First-principles data

Compound; Space group; experimental value; Method; Mean atomic volume [Å³ per atom]
Sc3MnC4; Immm; -; r2SCAN; 11.4
Zn8Ge8Sb15Se; C2; -; HSEsol; 27.6
ScTi2PN; Cmcm; -; r2SCAN; 13.5
Ba5(BO3)3F; Pnma, #62; volume 16.12 Å³/atom (293 K, diffraction); r2SCAN; 16.2
Ti8Nb2CrSb5; I422, #97; -; r2SCAN; 18.4
Na2Sn2Se3; P21/c; -; r2SCAN+rVV10; 26.9
Sr2MgAl3; Cm, #8; Sr2MgAl3 (P63/mmc): volume 29.69 Å³/atom (293 K, diffraction); r2SCAN; 26.9
CaTi8Sn15O32; Cm, #8; -; r2SCANh; 15.2
Ge3TeS2; P3m1; -; rev-vdW-DF2; 22.7
TiTe3 (titanium tritelluride); P21/m, #11; -; r2SCAN+D4; 27.5
tetragonal barium peroxide; I4/mmm, #139; volume 16.33 Å³/atom (diffraction); r2SCAN+rVV10; 16.3
Sr16WSi7O32; P1, #1; -; r2SCAN0; 14.1